DFT results

| compound | space group | theory | atomic volume [A^3/atom] | measured |
|---|---|---|---|---|
| IrSn₂ | P4₂/mnm | DFT-PBEsol | 24.5 | IrSn2 (Fm-3m): volume = 21.22 Å³/atom (diffraction) |